Simulation summary

Experimentally, Cr23C6 (Fm-3m) has a formation enthalpy of -289.9 kJ/mol (298 K, adiabatic oxygen combustion calorimetry). We ran GGA-PBEsol on Cr₂₃C₆ [Fm-3m] and found that its E_f is -0.14 eV per atom.
We ran SOGGA on Ni₆Co₂Ti₃Sc [Cm] (remark: doubtful: it includes the strain energy of another functional's geometry) and found that its E_f is -0.38 eV per atom.
When PdCo₂FeB₄ [P-1] is calculated with HSE06 hybrid DFT, the E_f is 0.08 eV per atom.
We ran r2SCAN+SOC on AuLuSi [P-6m2] (remark: doubtful: it includes the strain energy of another functional's geometry) and found that its E_f is -0.87 eV per atom.
When a sheet of Cu2MoSe4 [P-42m] (1 layer) is calculated with r2SCAN+rVV10, the E_f is -0.31 eV per atom.
We ran PET-OMAD-S (machine-learned potential) on Y₆As₄PBi [C2/m] and found that its E_f is -1.48 eV per atom.
We ran HSE06 hybrid DFT on Al₃GaPSb₃ [Amm2] (remark: doubtful: it includes the strain energy of another functional's geometry) and found that its E_f is -0.33 eV per atom.
We ran r2SCAN meta-GGA on ScNi2Pt2Au [Imm2] and found that its E_f is -0.58 eV per atom.
We ran WC on ZnRh₂Y₂ [C2/c] (remark: doubtful: it includes the strain energy of another functional's geometry) and found that its E_f is -0.74 eV per atom.
When Ga6NP3As2 [Pm] is calculated with GGA-PBEsol, the E_f is -0.30 eV per atom.
When InMgPd₈Pt₂Ge₂ [I4/mmm] is calculated with DFT-LDA (remark: doubtful: it includes the strain energy of another functional's geometry), the E_f is -0.44 eV per atom.
We ran r2SCAN meta-GGA on HfCuMgO₄ [Imma] and found that its E_f is -2.60 eV per atom.
We ran GGA-PBEsol on Ni₄Yb₂As₃P [Amm2] (remark: doubtful: it relaxed to a cell whose proportions differ from the given one's by over 8%) and found that its E_f is -0.83 eV per atom.
When Mg₂Ba₃As₄ [C2/m] is calculated with PBEsol+D3(BJ) (remark: doubtful: it includes the strain energy of another functional's geometry), the E_f is -0.99 eV per atom.
When Ni₁₀Pd₄CoFe [C2/m] is calculated with SevenNet-0 (machine-learned potential), the E_f is 0.07 eV per atom.
We ran GGA-PBEsol on AgNiCo₈ [P3m1] and found that its E_f is 0.12 eV per atom.